Within PBEsol, Fe2 Mg1 O3 (space group C2/m) (remark: not the ground state) is found to have a density of states within about 0.4 eV of the Fermi level of 0.585 states/eV per atom and a largest spin moment on one atom of 3.311 μB.

In experiments on SrBr2 (P4/n), the volume is 32.08 Å³/atom (diffraction). Within r2SCAN, β-SrBr2 (space group Fm-3m) is found to have a volume of 33.9 Å³ per atom.

As1 Be2 Cs2 P1 (space group P-6m2) was studied in SOGGA11-X, where its theoretical band gap equals 2.44 eV.

Within r2SCAN, In2 Mg1 O6 Si1 (space group R3) is found to have a theoretical smallest direct gap of 3.046 eV.

Al3 In1 Sb4 (space group Pmm2) was studied in HSE06, where its volume equals 30.6 Å³ per atom.

Within LDA, Pt4 Sb4 Sc1 Y3 (space group P-43m) is found to have a shear modulus (Hill average) of 56.91 GPa, a Young's modulus (Hill average) of 147.6 GPa, a highest zone-centre vibration of the computed cell of 237.4 cm⁻¹, an energy of mixing from YPtSb and ScPtSb in the F-43m structure of 6.824 meV/atom, a Poisson's ratio (Hill average) of 0.297 and a longitudinal speed of sound in a polycrystal of 4.454 km/s.

In3GaSe3S (space group Cm) (+1% uniaxial strain along [001]) was studied in r²SCAN+D3(BJ), where its lowest optical phonon at the zone centre (negative if imaginary) equals 44.39 cm⁻¹.

Within PBEsol, Cs1 Na2 O8 P2 Sc1 (space group P-3m1) is found to have an elastic constant C33 of 74.74 GPa, an elastic constant C44 of 45.58 GPa, a Poisson's ratio (Hill average) of 0.249, a longitudinal speed of sound in a polycrystal of 5.908 km/s, a transverse speed of sound in a polycrystal of 3.414 km/s and an elastic Debye temperature of 472.8 K.

Within HSE06, La2GeMoO8 (space group I-4) (+2.4% biaxial strain in the (001) plane) is found to have a theoretical band gap of 3.91 eV.

Tl2MgGeS4 (space group I-42m) was studied in PBEsol (remark: doubtful), where its mean electronic relative permittivity equals 7.910 and its long-wavelength refractive index (mean over directions) equals 2.812.

Within PBEsol, V3Co (space group Pm-3n) is found to have a resistivity at 300 K of 26.4 μΩ cm.

Within r2SCAN, Ti3Zn2Cd (space group Cmmm) (on the lattice of Ti3Zn2Ga) (remark: without LO-TO splitting) is found to have a highest zone-center phonon frequency of 287 cm⁻¹.